Calculations on CsYHf2O6 (P4/mmm) with GGA-PBE yield a cell volume per atom of 14 Å3/atom.
Calculations on barium aluminum tantalate (P4/mmm) with GGA-PBE yield a cell volume per atom of 13 Å3/atom.
Calculations on WSnS4 (Cm) with PBE+D3(BJ) yield a cell volume per atom of 20 Å3/atom.
With EAM (force field), we obtain for CuAuCo (P3m1) (at p = 5 GPa) a cell volume per atom of 13 Å3/atom.
Calculations on GdLa3O6 (P3m1) with DFT-LDA yield a cell volume per atom of 15 Å3/atom.
Calculations on AuFeP (P-62m) with PET-OMat-S (machine-learned potential) yield a cell volume per atom of 15 Å3/atom.
With MEAM (force field), we obtain for FePt3 (P4/mmm) a cell volume per atom of 14 Å3/atom. Experimentally, FePt3 (Pm-3m) has a volume of 14.42 Å³/atom (diffraction).
With GGA-PBE, we obtain for In2Ag (P-3m1) a cell volume per atom of 24 Å3/atom. Experimentally, In2Ag (I4/mcm) has a volume of 22.17 Å³/atom (diffraction).
Calculations on Ga5AlSb6 (P3m1) (-1.5% biaxial strain in the (11-20) plane) with r²SCAN yield a cell volume per atom of 28 Å3/atom.
Calculations on MgGeN2 (P3m1) with RPBE yield a cell volume per atom of 13 Å3/atom.
Calculations on Co3Mo (P-6m2) with PET-OMat-S (machine-learned potential) yield a cell volume per atom of 12 Å3/atom. When Co3Mo (P63/mmc) is measured, the volume is 11.69 Å³/atom (diffraction).
Calculations on Ti3HfLa4O14 (R-3m) with PET-MAD-S 1.6+D3(BJ) (machine-learned potential) yield a cell volume per atom of 13 Å3/atom.
With TPSS, we obtain for Hg3SeTe2 (Imm2) a cell volume per atom of 35 Å3/atom.
Calculations on CdTi (R-3m) with r²SCAN yield a cell volume per atom of 19 Å3/atom. In the lab, CdTi (P4/nmm) shows a volume of 18.88 Å³/atom (diffraction).
Calculations on 21R-SiC (R3m) (+1% biaxial strain in the (11-20) plane) with PBE+D3 yield a cell volume per atom of 11 Å3/atom. Experimentally, unstrained SiC (P3m1) has a volume of 10.34 Å³/atom (diffraction).
With PET-MAD-S 1.6 (machine-learned potential), we obtain for gallium phosphide (P-6m2) a cell volume per atom of 17 Å3/atom. When GaP (F-43m) is measured, the volume is 20.24 Å³/atom (diffraction).